Computed values

With r2SCAN, we obtain for Cd1 Ga4 Sb4 Te1 in R3m (keeping the CdGa<sub>4</sub>Sb<sub>4</sub>Se lattice) a calculated energy gap of 0.5 eV. In experiments on unstrained Cd1 Ga4 Sb4 Te1 (alloy, F-43m), the band gap is 0.8 eV (300 K, handbook value).

With r²SCAN+SOC, we obtain for HfW2MoSi4 in Pm a volume per atom of 15 Å3/atom.